First-principles data

[HSE06] HgCr2Se4 (Fd-3m): net magnetization = 0.9 Bohr magnetons per atom [experiment: net moment = 0.857 μB/atom (give or take 0.1, at 2 K, by magnetometry, on a single crystal)]
[HSE06] GdRu2 (P6_3/mmc, no. 194): m_spin(Gd) = 7.23 μB, m_spin(Ru) = 0.88 μB
[PBE0] KB6 (Pm-3m, no. 221): calculated Eg = 0.0 eV
[B3LYP] BaTe4O9 (C2/c): atomic volume = 19 A^3/atom [experiment: volume = 16.88 Å³/atom (293 K, diffraction)]
[LAK] Ti2AlC MAX phase (P6_3/mmc, no. 194): P-wave velocity = 8.92 km/s, transverse acoustic velocity = 5.64 km/s, Debye temp. = 765 K [experiment: longitudinal speed of sound = 8.59 km/s (polycrystal, resonant ultrasound spectroscopy), transverse speed of sound = 5400 m/s (211 MAX phase), Debye temperature = 619 K (polycrystal, calorimetric, low-temperature heat capacity)]
[vdW-DF-cx] rhombohedral Sb (R-3m, no. 166): a-axis lattice constant = 4.336 Å, cell length c = 11.153 Å [experiment: a = 4.307, c = 11.273 Å (trigonal)]
[r²SCAN] Y5Si3 (P63/mcm): E_form = -0.8 eV per atom
[optB88-vdW] CrC6O6 (Pnma, no. 62): atomic volume = 15 A^3/atom [experiment: volume = 15.90 Å³/atom (diffraction)]
[RPBE] LaTe3 (Cmcm) (remark: it relaxed far from the starting structure): a-axis lattice constant = 4.478 Å, cell parameter along the b axis = 31.306 Å, cell length c = 4.471 Å [experiment: a = 4.405, c = 4.42 Å (on the paper's own axes)]
[r2SCANh] IrSn2 (Fm-3m, no. 225): E_form = -0.3 eV per atom
[revPBE+D3] ZnCr2O4 (Fd-3m, no. 227) (remark: without LO-TO splitting): highest Γ-point phonon frequency = 665 cm⁻¹ [experiment: highest zone-centre phonon = 688 cm⁻¹ (cubic spinel, single crystal, 300 K, Raman scattering)]
[r²SCAN] inverse spinel NiFe2O4 (Imma): m_spin(Fe) = 3.81 μB [experiment: NiFe2O4 (inverse spinel, Fd-3m): ordered moment = 4.86 μB (for Fe, tetrahedral A site, neutron diffraction)]
[revPBE] zircon-type YbPO4 (remark: the same as without the splitting, since it is a metal in revPBE): highest Γ phonon frequency (with NAC) = 985 cm⁻¹
[r2SCAN+D4] spinel CuRh2S4 (Fd-3m, no. 227): E_form = -0.6 eV per atom
[RPBE] Cu6Sn5 (C2/c): a-axis lattice constant = 11.247 Å, cell parameter along the b axis = 7.474 Å, cell length c = 10.062 Å, angle β between lattice vectors a and c = 98.73 deg [experiment: a = 11.022, b = 7.282, c = 9.827 Å (on the paper's own axes)]
[RPBE] CaZn2P2 (P-3m1, no. 164): E_form = -0.7 eV per atom